First-principles data

Formula; Symmetry; System; measured; Theory; Volume [Å³/atom]
monoclinic (H₃O)Cl·H₂O; Pm; -; H5ClO2 (P21/c): volume 9.90 Å³/atom (diffraction); optB86b-vdW; 11
Be4In5Al3S16; P-1; -; -; r²SCANh; 19
triclinic CrCs₂P₂; P1̄; -; -; HSE06+D3; 31
trigonal Be₂Co₃Ti; P3̄m1; -; -; r2SCAN meta-GGA; 10
orthorhombic Mo₂NbFeSe₈; Pmm2; -; -; r²SCAN+rVV10; 21
Ca3Fe2O5Br2; I4mm; -; -; r²SCAN+rVV10; 16
triclinic TiFeMn₂O₆; P1; -; -; r²SCAN+U; 11
rhombohedral GaYI₆; R3; -; -; r²SCAN+rVV10; 39
orthorhombic CoPuC₂; Amm2; -; -; r2SCAN meta-GGA; 12
cubic Al₂Fe₃B₃O₁₂; Ia3̄d; -; -; r²SCAN+U; 8
monoclinic As₂Te₃; C2; -; As2Te3 (C2/m): volume 28.25 Å³/atom (diffraction); rev-vdW-DF2; 29
TaMoTe4; Pmn21; -; -; r²SCAN+rVV10; 26
h-MnLiBO₃; -; -; volume 10.11 Å³/atom (diffraction); r²SCAN+U; 10
triclinic Re₃S₂Br₅; P1̄; non-spin-polarized; -; DFT (PBE); 36
L12 Ir₃Ti; -; -; volume 14.36 Å³/atom (diffraction); DFT (PBE); 15
Sc3HfP; Pbcm; -; -; r2SCAN meta-GGA; 21
rhombohedral Be₃MgRbF₉; R3; -; -; r2SCAN meta-GGA; 15
orthorhombic AlMn₂RbO₆; Cmcm; -; -; r²SCAN+rVV10; 14
monoclinic (H₃O)MgF₃·6H₂O; Pc; -; -; r²SCAN+D3; 9
Cs2TlSn2; C2/c; -; -; DFT (PBE); 52
monoclinic CdTeO₄; P2/c; -; -; r2SCAN meta-GGA; 13
cubic HfCa₆O₈; Fm3̄m; -; -; HSE06 hybrid DFT; 14
RbNaPdH2; P4/nmm; -; -; r2SCAN meta-GGA; 19
hexagonal In₄Rh₂Lu₃; P6̄; -; -; DFT (PBE); 22